{"compound": "Ga7As4Sb3", "space_group": "#160", "system": "at 4 GPa", "method": "HISS", "theoretical lowest direct band-gap energy E_dir [eV]": 0.801}
{"compound": "Nb4B2SnO", "space_group": "#187", "method": "SOGGA", "density of states within about 0.2 eV of the Fermi energy [states/eV per atom]": 0.441}
{"compound": "BaSrAgBi", "space_group": "#216", "system": "at 6 GPa", "method": "GGA-PBEsol", "remark": "without LO-TO splitting", "highest optical phonon frequency at Γ [cm⁻¹]": 120}
{"compound": "C15 TiCo2", "space_group": "#227", "system": "(110) plane strained biaxially by +3%, remaining dimensions unchanged", "method": "GGA-PBEsol", "density of states within about 0.2 eV of the Fermi energy [states/eV per atom]": 1.502, "E_strained − E_unstrained [meV per atom]": 33.48, "average in-plane stress (σ_xx + σ_yy)/2 (tensile > 0) [GPa]": 14.00}
{"compound": "Sc2HfInC", "space_group": "#123", "method": "LDA", "density of states within about 0.4 eV of the Fermi energy [states/eV per atom]": 0.422}
{"compound": "Ba3In2O5Se", "space_group": "#123", "method": "r²SCAN", "theoretical energy gap [eV]": 0.93}
{"compound": "3R-molybdenum disulfide", "space_group": "#160", "system": "under uniaxial strain of -2% in the [1-100] direction", "method": "GFN1-xTB (tight binding)", "remark": "doubtful: it relaxed to a cell whose proportions differ from the given one's by over 8%; without LO-TO splitting", "highest optical phonon frequency at Γ [cm⁻¹]": 407, "measured": "unstrained MoS2 (P63/mmc): highest zone-centre phonon 470 cm⁻¹ (300 K, infrared reflectivity)"}
{"compound": "AgCuIn2Se4", "space_group": "#121", "method": "GGA-PBEsol", "atomic volume [Å³ per atom]": 25.6}
{"compound": "AgRhPdZn", "space_group": "#216", "method": "HSE", "density of states within about 0.2 eV of the Fermi energy [states/eV per atom]": 0.497, "average electron speed at the Fermi level [10⁵ m/s]": 3.141, "elastic stiffness c11 [GPa]": 149.3, "elastic stiffness c12 [GPa]": 149.8, "elastic stiffness c44 [GPa]": 72.92}
{"compound": "B5N3As2", "space_group": "#44", "system": "lattice parameters set to B5N3P2 values", "method": "r²SCAN", "mean nearest-neighbour distance [Å]": 1.618, "mean distance d_avg of the 4 nearest atoms from the As site [Å]": 1.945}
{"compound": "BaAu", "space_group": "#194", "method": "HSE", "atomic volume [Å³ per atom]": 35.6, "measured": "BaAu (Pnma): volume 32.83 Å³/atom (diffraction)"}
{"compound": "Tl2Ti2O7", "space_group": "C2/m", "method": "r²SCAN", "mass density [g/cc]": 6.374, "mean nearest-neighbour distance [Å]": 1.899, "unit-cell edge length a [Å]": 6.657, "b-axis length [Å]": 9.316, "c-axis lattice parameter [Å]": 5.272, "lattice angle β of the conventional cell [degrees]": 100.8}
{"compound": "Zn2C", "space_group": "P63/mmc", "method": "GGA-PBEsol", "density of states within about 0.2 eV of the Fermi energy [states/eV per atom]": 0.352, "elastic stiffness c11 [GPa]": 172.7, "elastic stiffness c12 [GPa]": 24.98, "elastic stiffness c13 [GPa]": 63.66, "elastic stiffness c33 [GPa]": 122.6, "elastic stiffness c44 [GPa]": -11.73}
{"compound": "Sc2TiInO", "space_group": "#123", "method": "LDA+U+SOC", "density of states within about 0.2 eV of the Fermi energy [states/eV per atom]": 0.634, "max. atomic spin moment m_s [μB]": 0.751, "maximum absolute m_orb over all atomic sites [μB]": 0.032}
{"compound": "BaCaH2N2", "space_group": "#109", "method": "PBEsol+D3", "remark": "doubtful: the cell and its end members may not have kept one structure", "ΔE_mix vs. I4mm BaHN and I4mm CaHN [meV per atom]": 67.54}
{"compound": "PtTe5", "space_group": "#65", "system": "at 3 GPa", "method": "r2SCAN+rVV10", "softest optical mode frequency at q = 0 (negative if unstable) [cm⁻¹]": 32.81}
{"compound": "PtSnSb", "space_group": "#31", "method": "HSE", "theoretical energy gap [eV]": 0.00}
{"compound": "cobalt metasilicate", "space_group": "#51", "method": "TASK", "effective mass of electrons [m_0]": 2.83}
{"compound": "In4Al3GaO12", "space_group": "#2", "method": "GGA-PBEsol", "formation energy [eV/atom]": -2.18}
{"compound": "Sc3Al3P2O6", "space_group": "#12", "method": "r²SCAN", "effective mass of electrons [m_0]": 1.90}
{"compound": "In6ZnGeN8", "space_group": "#111", "method": "GGA-PBEsol", "softest optical mode frequency at q = 0 (negative if unstable) [cm⁻¹]": 88.52}
{"compound": "La2Pt4ZnAg3", "space_group": "#21", "system": "-2% (100) biaxial strain", "method": "r2SCAN+SOC", "atomic volume [Å³ per atom]": 20.1}
{"compound": "GaAt3", "space_group": "C2/m", "method": "r2SCAN+D3(BJ)", "highest zone-center phonon frequency of the computed cell [cm⁻¹]": 171.9}
{"compound": "Cd3Zn3S2Se4", "space_group": "#156", "system": "under uniaxial strain of +1.6% in the [1-100] direction", "method": "r2SCAN+D3(BJ)-ATM", "theoretical lowest direct band-gap energy E_dir [eV]": 1.270}
{"compound": "PbB2Se3S", "space_group": "#5", "method": "CAM-B3LYP", "theoretical energy gap [eV]": 5.09}
{"compound": "Cr2Ta2C3", "space_group": "#12", "method": "GGA-PBEsol", "formation energy [eV/atom]": -0.48}
{"compound": "CdCo3Ge2", "space_group": "#191", "method": "r²SCAN", "formation energy [eV/atom]": 0.03}
{"compound": "Na2Mg2PAs", "space_group": "#99", "method": "GGA-PBEsol", "G_H [GPa]": 22.09, "aggregate Young's modulus Y (VRH) [GPa]": 55.27, "elastic stiffness c11 [GPa]": 82.55, "elastic stiffness c12 [GPa]": 6.54, "elastic stiffness c13 [GPa]": 21.32}
{"compound": "rock-salt germanium carbide", "space_group": "#225", "method": "r²SCAN", "atomic volume [Å³ per atom]": 10.3}
{"compound": "In4P2NSb", "space_group": "#156", "method": "PET-OMat-S (machine-learned potential)", "softest optical mode frequency at q = 0 (negative if unstable) [cm⁻¹]": 28.60}
{"compound": "InAl2BN4", "space_group": "#111", "system": "under uniaxial strain of +1.2% in the [001] direction", "method": "GGA-PBEsol", "E_strained − E_unstrained [meV per atom]": 0.929, "uniaxial stress (tension positive) [GPa]": 2.554}
{"compound": "Be3ZnSe4", "space_group": "P-43m", "system": "at 12 GPa", "method": "DD-r2SCANH", "theoretical energy gap [eV]": 3.73}